Simulation summary

| formula | space group | system | functional | remark | result | experimental value |
|---|---|---|---|---|---|---|
| AlInO3 | No. 161 | (0001) in-plane biaxial strain of +2%, no out-of-plane cell relaxation | PBEsol | - | strain energy 12.28 meV/atom; average in-plane normal stress (+ tensile, − compressive) 9.681 GPa | - |
| GaAlIn2O6 | No. 8 | (001) biaxial strain, ε = +1.6% | PBEsol | - | V/N 11.7 Å3/atom | - |
| Al5Ni4Co | No. 123 | - | PBEsol | - | unit cell dimension a 2.844 Å; c lattice constant 14.38 Å; density ρ 6.117 g/cm3; average nearest-neighbour interatomic distance 2.470 Å; d_min(Al–first shell) 2.459 Å; largest Al–ligand distance in the first coordination shell 2.478 Å | - |
| wurtzite germanium carbide | - | initially wurtzite | GW (G0W0 from PBE) | - | computed Eg^dir 3.873 eV | - |
| Ge2Si5 | No. 8 | 3 GPa | MACE-MPA-0 (machine-learned potential) | - | V/N 20.5 Å3/atom | - |
| AlAg | No. 166 | - | PBE | doubtful | mean magnitude of the group velocity on the Fermi surface 9.598 10⁵ m/s | - |
| Na2O (disodium oxide) | No. 224 | - | r²SCAN | - | reciprocal of the direction-averaged inverse hole effective mass 1.109 m₀ | - |
| Sn5PbO6 | No. 99 | (001) biaxial strain, ε = +1.5% | rev-vdW-DF2 | - | unit cell dimension a 3.929 Å; c lattice constant 14.51 Å; density ρ 6.650 g/cm3; average nearest-neighbour interatomic distance 2.264 Å; d_min(Sn–first shell) 2.250 Å; largest Sn–ligand distance in the first coordination shell 2.283 Å | - |
| Mo3Co3Ge2Si | P-6 | - | PBEsol | - | E_form -0.27 eV per atom | - |
| ZnMgSe2 | No. 156 | +1% [1-100] uniaxial strain | PBE | - | V/N 25.4 Å3/atom | - |
| Hf3SiO8 | No. 71 | -0.8% [010] uniaxial strain | SevenNet-0 (machine-learned potential) | - | strain energy 0.893 meV/atom; applied uniaxial stress (σ > 0 for tension) -3.127 GPa | - |
| TaScLa2 | No. 25 | - | LDA | - | density ρ 8.524 g/cm3; average nearest-neighbour interatomic distance 3.124 Å; unit cell dimension a 3.140 Å; b-axis lattice constant 5.405 Å; c lattice constant 5.781 Å; Ta-site bond length averaged over the 12 nearest neighbours 3.244 Å | - |
| Mn2CaSb2 | No. 164 | - | LDA | - | maximum site-projected spin moment 3.750 μ_B | ordered moment 2.8 μB (trigonal CaAl2Si2-type, for Mn, neutron diffraction) |
| Nb2Si3C5 | No. 160 | - | revTPSS | - | density of states within about 0.2 eV of the Fermi energy 0.238 states/eV per atom | - |
| antifluorite sodium selenide | No. 225 | - | PBEsol | - | V/N 26.0 Å3/atom | volume 26.31 Å³/atom (diffraction) |
| BiInAg7Au | No. 6 | - | MACE-MPA-0 (machine-learned potential) | - | lowest ω_opt(Γ) (< 0 if imaginary) 30.18 cm⁻¹ | - |
| GeSi5 | P2/m | at 2 GPa | PBEsol | - | reciprocal of the direction-averaged inverse hole effective mass 0.206 m₀ | - |
| TiTaW2 | Pmmm | - | LAK | - | density of states within about 0.2 eV of the Fermi energy 1.080 states/eV per atom; mean magnitude of the group velocity on the Fermi surface 4.959 10⁵ m/s | - |
| MoNb2ZrN4 | No. 10 | ε = +1.6% along [010], all other strain components zero | PBEsol | - | density of states within about 0.2 eV of the Fermi energy 0.298 states/eV per atom; strain energy 3.999 meV/atom; applied uniaxial stress (σ > 0 for tension) 7.534 GPa | - |
| β-NiZn | Pm-3m | -1.2% uniaxial strain along [001] | PBEsol | - | V/N 11.5 Å3/atom | unstrained NiZn (Pm-3m): volume 12.30 Å³/atom (diffraction) |
| TlPbI3 (thallium lead iodide) | No. 63 | sheared by +4.5% between the [001] and [100] axes | PBE | without LO-TO splitting | highest-frequency Γ mode without LO–TO splitting 98 cm⁻¹ | - |
| IrRu | No. 166 | - | PW91 | - | density of states within about 0.2 eV of the Fermi energy 0.916 states/eV per atom; mean magnitude of the group velocity on the Fermi surface 6.494 10⁵ m/s | - |
| In4ZnCdO8 | No. 216 | - | PBE | doubtful: it includes the strain energy of another functional's geometry | E_form -1.38 eV per atom | - |
| Mo3S4Te2 | - | ultrathin sheet, uniaxially strained by +1.6% along a shortest lattice vector | PBE0@PBE | doubtful | E_vac − E_CBM 2.73 eV | - |
| ferroelectric LN | No. 161 | - | PET-MAD-S 1.6 (machine-learned potential) | - | V/N 10.5 Å3/atom | volume 10.55 Å³/atom (diffraction) |
| Co5Ge2Si3 | No. 12 | - | PBEsol | - | density of states within about 0.2 eV of the Fermi energy 0.562 states/eV per atom; near-EF spin polarization -1.74 %; maximum site-projected spin moment 0.556 μ_B | - |
| body-centered tetragonal zinc(II) oxide | - | (001) biaxial strain, ε = -0.5% | PET-OMAD-S (machine-learned potential) | - | strain energy 0.256 meV/atom; average in-plane normal stress (+ tensile, − compressive) -0.666 GPa | - |
| Ga3P2Sb | No. 156 | - | SevenNet-0 (machine-learned potential) | - | bulk modulus B 58 GPa | - |
| Sn2BaCaO6 | No. 123 | - | r²SCAN | - | E_form -2.43 eV per atom | - |
| low-temperature 4H-strontium manganite | - | (001) biaxial strain, ε = +3% | PBEsol | not the ground state | maximum site-projected spin moment 2.673 μ_B; strain energy 15.72 meV/atom; average in-plane normal stress (+ tensile, − compressive) 7.153 GPa | SrMnO3 (C2221): ordered moment 2.27 μB (for Mn, at a low temperature, by neutron diffraction, on a powder) |
| LaHg2 | P6/mmm | -3% biaxial strain in the (0001) plane | r²SCAN | - | density of states within about 0.2 eV of the Fermi energy 0.715 states/eV per atom; mean magnitude of the group velocity on the Fermi surface 4.612 10⁵ m/s; average in-plane normal stress (+ tensile, − compressive) -3.834 GPa | - |
| Sn8Ni3Au5 | No. 164 | - | PET-OMat-S (machine-learned potential) | - | GH 27.41 GPa; Hill Young's modulus EH 74.07 GPa; C11 106.5 GPa; C12 69.79 GPa; C13 62.58 GPa; C33 150.5 GPa | - |